DFT results

Calculations on PbAl<sub>2</sub>SnO<sub>6</sub> in #123 with DFT-PBEsol yield an electronic density of states near the Fermi level (within about 0.2 eV) of 0.241 states/eV per atom.

Calculations on calcium dihydride in #225 (pressurized to 4.5 GPa) with PET-OMat-S+D3(BJ) (machine-learned potential) yield an atomic volume of 11.8 Å^3/atom. When CaH2 (Pnma) at ambient pressure is measured, the volume is 11.98 Å³/atom (diffraction).

Calculations on Fe<sub>4</sub>Co<sub>3</sub>Pt in #65 (uniaxially strained by -2% along [010]) with DFT-PBEsol yield an atomic volume of 11.6 Å^3/atom.

Calculations on TiNb<sub>2</sub>CN<sub>2</sub> in #164 with PET-OMat-S (machine-learned potential) yield a bulk modulus of 267 GPa.

Calculations on Nb2CoInS2 in Pm with DFT-PBE yield an electronic density of states near the Fermi level (within about 0.2 eV) of 0.530 states/eV per atom.

With DFT-PBE, we obtain for Nd<sub>2</sub>Sc<sub>2</sub>Mn<sub>4</sub>Ge<sub>7</sub> in #42 an enthalpy of formation of -0.48 eV atom⁻¹.

With DFT-PBEsol, we obtain for Tl<sub>2</sub>LiInCl<sub>6</sub> in #123 an atomic volume of 25.6 Å^3/atom.

With DFT-PBEsol, we obtain for Mo<sub>2</sub>Ru<sub>3</sub> in #164 (pressurized to 10 GPa) an atomic volume of 13.8 Å^3/atom.

With DFT-PBE, we obtain for Sc<sub>3</sub>W<sub>3</sub>Bi<sub>2</sub> in #38 (pressurized to 2 GPa) a calculated energy gap of 0.00 eV.

With MEAM (force field), we obtain for aluminium nitride ((0001) in-plane biaxial strain of -1%) (remark: without LO-TO splitting) a top zone-centre optical mode of 823 cm⁻¹. Experiment gives AlN (F-43m) a highest zone-centre phonon of 646 cm⁻¹ (film, infrared spectroscopic ellipsometry).

Calculations on WMoSe<sub>4</sub> in #187 ((0001) in-plane biaxial strain of -3.6%) with rev-vdW-DF2 yield a strain energy per atom of 39.80 meV per atom and an average in-plane stress (tensile positive) of -9.043 GPa.

With hybrid DFT (HSE06), we obtain for Nb<sub>3</sub>VO<sub>8</sub> in #65 (uniaxially strained by -3% along [010]) (remark: not the ground state) a total magnetic moment per atom of 0.33 μ_B/atom.

With DFT-PBEsol, we obtain for ScGaAl4N6 in Cm an atomic volume of 11.2 Å^3/atom.

With r2SCAN+rVV10, we obtain for Hf2ZrVO8 in C2/m (remark: doubtful: it includes the strain energy of another functional's geometry) an enthalpy of formation of -3.47 eV atom⁻¹.

With PET-OMat-S (machine-learned potential), we obtain for Ni<sub>4</sub>AgCuSn<sub>2</sub> in #6 a Hill-averaged shear modulus G<sub>H</sub> of 41.61 GPa and a VRH-averaged elastic modulus E of 113.5 GPa.

With PET-OMAD-S (machine-learned potential), we obtain for Sn<sub>2</sub>Si<sub>4</sub>C<sub>5</sub>Ge in #8 (+2.25% shear, axes [010] and [100]) a strain energy per atom of 1.842 meV per atom and a shear stress σ<sub>s</sub> of 1.920 GPa.

Calculations on filled skutterudite NaFe<sub>4</sub>Sb<sub>12</sub> ((001) in-plane biaxial strain of +4.5%) with DFT-PBE yield a volumetric mass density of 6.781 g/cc, a ⟨d<sub>NN</sub>⟩ of 2.649 Å, a distance from antimony to the closest atom in its first coordination shell of 2.549 Å, a maximum first-shell bond length around antimony of 2.661 Å and an ε<sub>⊥</sub> (normal to the (001) plane) of -1.790 %.

With DFT (r2SCAN), we obtain for half-Heusler TiCoSb in F-43m a static ε<sub>r</sub> of 29.4.

Calculations on TaNbW<sub>2</sub>O<sub>8</sub> in #35 ((010) in-plane biaxial strain of +2%) with DFT-PBEsol (remark: doubtful: the cells may differ in a second way, such as a distortion that only some of them made, so their differences needn't come from the stated change) yield an electronic density of states near the Fermi level (within about 0.4 eV) of 0.353 states/eV per atom, a strain energy per atom of 22.45 meV per atom and an average in-plane stress (tensile positive) of 9.723 GPa.

With PBE+D3(BJ), we obtain for t-tellurium ((0001) in-plane biaxial strain of -1.5%) (remark: without LO-TO splitting) a top zone-centre optical mode of 123 cm⁻¹. Experiment gives unstrained Te (P3221) a highest zone-centre phonon of 141 cm⁻¹ (Raman at room temperature).

Calculations on AgAl<sub>3</sub> in #123 with DFT-PBE yield an atomic volume of 16.8 Å^3/atom.

With DFT-PBE, we obtain for Ru<sub>2</sub>FeBi in #225 a wavenumber of the lowest-lying optical phonon at the Brillouin zone centre (negative if imaginary) of 155.8 cm⁻¹.

Calculations on RbAlO2 in Fd-3m (on the lattice of CsAlO2) with DFT-PBEsol yield a bulk modulus of 85 GPa.

Calculations on RhAgCu in #156 with PW91 (remark: doubtful) yield an average band velocity magnitude at E<sub>F</sub> of 3.615 10⁵ m/s.

With DFT-PBEsol, we obtain for Au<sub>2</sub>CuSn<sub>3</sub> in #164 (uniaxially strained by -1% along [1-100]) an average strain perpendicular to the loading direction of 0.348 %.

With SCAN, we obtain for ScAg2In in Fm-3m an electronic density of states near the Fermi level (within about 0.2 eV) of 0.351 states/eV per atom and an average band velocity magnitude at E<sub>F</sub> of 6.682 10⁵ m/s.

With DFT (LDA), we obtain for In<sub>2</sub>GaAlP<sub>4</sub> in #156 (remark: doubtful: it includes the strain energy of another functional's geometry) an enthalpy of formation of -0.32 eV atom⁻¹.

With DFT-PBEsol, we obtain for a sheet of tantalum nickel sulfide a vacuum work function of 5.51 eV.

With WC, we obtain for CuAu-I GaAlAs<sub>2</sub> a calculated lowest direct bandgap of 0.738 eV.

With DFT (LDA), we obtain for Al<sub>2</sub>B<sub>3</sub>N<sub>3</sub>P<sub>2</sub> in #8 (remark: doubtful: it includes the strain energy of another functional's geometry) an enthalpy of formation of -0.77 eV atom⁻¹.

With PET-OMat-S (machine-learned potential), we obtain for Ru<sub>2</sub>RhNiAl<sub>4</sub> in #166 a Hill-averaged shear modulus G<sub>H</sub> of 109.2 GPa, a VRH-averaged elastic modulus E of 274.2 GPa, a c<sub>11</sub> of 335.9 GPa, a c<sub>12</sub> of 113.8 GPa, a c<sub>13</sub> of 109.1 GPa and a c<sub>33</sub> of 343.0 GPa.

With MACE-MPA-0+D3(BJ) (machine-learned potential), we obtain for GeSi3O8 in C2 an atomic volume of 14.3 Å^3/atom.